Compound  Symmetry  Functional  Volume [Å³/atom]  measured
cubic Ta  No. 225  DFT-PBEsol  18.3  Ta (P-421m): volume = 18.44 Å³/atom (295 K, diffraction)
SiTi  I-4m2  PET-OMAD-S (machine-learned potential)  15.5  -